Computed values

CuCaP2O7 [#14]
functional: DFT-LDA
m_spin(Cu): 0.61 μB

Y-124 (Y-124)
functional: HSEsol
m_spin(Cu): 0.67 μB

CuSm2BaO5 [#62]
functional: HSE06+D3
remark: 4f moments left out
m_spin(Cu): 0.71 μB

CuCdSe2O6 [#14]
functional: DFT (PBEsol)
m_spin(Cu): 0.59 μB

Cu3Ba2O4Cl2 [#139]
functional: r2SCAN meta-GGA
m_spin(Cu): 0.63 μB
experiment: ordered moment = 0.61 μB (for Cu, 5 K, neutron powder diffraction)

paramelaconite (Cu4O3)
functional: SCAN
m_spin(Cu): 0.61 μB
experiment: ordered moment = 0.46 μB (single crystal, for Cu, single-crystal neutron diffraction)

copper aluminate spinel
functional: PBE+D3
m_spin(Cu): 0.62 μB

strontium copper oxychloride (Sr2CuO2Cl2) [#139]
functional: B3LYP
m_spin(Cu): 0.62 μB
experiment: ordered moment = 0.34 μB (for Cu, neutron scattering)